Computed values

With DFT-HSE06, we obtain for TiTaNbC3 in P3m1 a density of states within about 0.4 eV of the Fermi level of 0.254 states/eV per atom.

With r2SCAN+D3(BJ), we obtain for B₄CaNb(112̄0) surface in P6/mmm (film thickness 7.7 Å) a surface energy of 2.9 J/m2.

Calculations on a neutral I vacancy in ZrVI6 in P-31m (24-atom cell) with rVV10 (remark: not the ground state; doubtful) yield a calculated widest gap near the Fermi level of 0.297 eV.

With DFT-PBEsol, we obtain for NbSbZr in Fmmm a volume of 21 Å³/atom.

With HSEsol, we obtain for N₂TiW(112̄0) surface in P3m1 (film thickness 7.6 Å) a calculated band gap of 0.0 eV.

Calculations on Al₂BaGe₂(1 0 1) surface in I4/mmm (film thickness 8.1 Å) with EV93 yield a density of states within about 0.2 eV of the Fermi level of 0.368 states/eV per atom.

With PET-OMAD-S (machine-learned potential), we obtain for ordered Ge₀.₂₅Si₀.₇₅(0 0 1) surface in Pmmn (10.9-Å-thick slab passivated with hydrogen) (remark: doubtful: the cell's symmetry or starting geometry may have kept it from a lower structure) a surface energy relative to the bulk and H2 molecules of 0.497 J/m².

Calculations on a neutral selenium-site vacancy (site 5 of 8) in ordered Hg₀.₁₂₅Zn₀.₈₇₅Se in Pm (supercell size: 32 atoms, reference: pure elements) with r2SCAN+D4 yield a defect formation energy of 2.4 eV.

Calculations on the (001) surface of GdLuO3 in Pnma (5.6 Å film) with HISS yield a calculated band gap of 4.8 eV.

Calculations on the (0001) surface of Bi in P63/mmc (10.4 Å film) with DFT-HSE06 (remark: doubtful: it includes the strain energy of another functional's geometry) yield a surface energy of 0.3 J/m2. Experiment gives Bi (phase not stated) a mean surface energy of 0.5 J/m² (513 K).

Calculations on a zirconium substitutional on copper in delafossite copper(I) aluminate in R3̄m (substituted fraction x = 1/16) with r2SCAN+rVV10 yield a calculated widest gap near the Fermi level of 1.108 eV and a calculated gap between filled and empty levels of 0.212 eV.

With r2SCAN+D3(BJ), we obtain for ReSSe₃W in Pmn2₁ a calculated band gap of 0.0 eV.

With DFT-PBEsol, we obtain for a neutral tungsten-site vacancy in Ni₃W in I4/mmm (36-atom supercell, W-rich conditions) a defect formation energy of 1.5 eV.

Calculations on Ge₂I₈K₃Rb in Amm2 with DFT-PBEsol (remark: doubtful: it relaxed to a cell whose proportions differ from the given one's by over 8%) yield a volume of 42 Å³/atom.

With r2SCAN+SOC, we obtain for a tantalum substitutional on niobium (site 1 of 2) in N₇Nb₂Ti₃W₂ in P3m1 (doped with 16.7% tantalum) a density of states within about 0.4 eV of the Fermi level of 0.352 states/eV per atom.

Calculations on a neutral In vacancy (site 3 of 3) in Sc5In3N8 in Pmmm (32-atom cell) with DD-r2SCANH yield a calculated widest gap near the Fermi level of 0.697 eV, a calculated gap between filled and empty levels of 0.000 eV, a net spin moment of the cell of 3 μB and a largest spin moment on one atom of 0.390 μB.

Calculations on the (001) surface of AgCu4 in P4/nmm (17.1 Å film) with HSE12s (remark: doubtful: it includes the strain energy of another functional's geometry) yield a surface energy of 0.8 J/m2.

Calculations on tetragonal spinel O₄V₂Zn with DFT-HSE06 (remark: not the ground state) yield a density of states within about 0.4 eV of the Fermi level of 0.005 states/eV per atom and a largest spin moment on one atom of 1.660 μB. In experiments on it, the ordered moment is 0.65 μB (for V, 1.8 K, neutron powder diffraction).

Calculations on Hf₂Si₂Ti in C2/m with DFT-r2SCAN yield a volume of 17 Å³/atom.

With DFT-r2SCAN, we obtain for the (100) surface of Rb2RuCl5Br in I4mm (3.5 Å film) a net moment of 0.2 μB/atom.

With DFT-r2SCAN, we obtain for a neutral gold-on-vanadium antisite in AuV in P4/nmm (32-atom host supercell) a mean outward shift of the defect site's first shell of neighbours of 0.085 Å and a largest shift of a host atom of 0.118 Å.

With DFT-PBEsol, we obtain for Ga₅PdRh₄ in P4/mmm a calculated band gap of 0.0 eV.

With DFT (LDA), we obtain for Hg substituting for Ga in CaZn3Ga in I4mm (1 in 5) a density of states within about 0.4 eV of the Fermi level of 0.416 states/eV per atom.

Calculations on HfMoSi(101̄0) surface in P6̄2m (film thickness 12.1 Å) with DFT-HSE06 yield a work function of 4.1 eV.